C6H16Cl2CuN8O2S2 (P21/c): theory against experiment

Volume: expt.: 10.73 Å³/atom (298 K, diffraction) | calculated: r²SCAN+rVV10 10.25 Å³/atom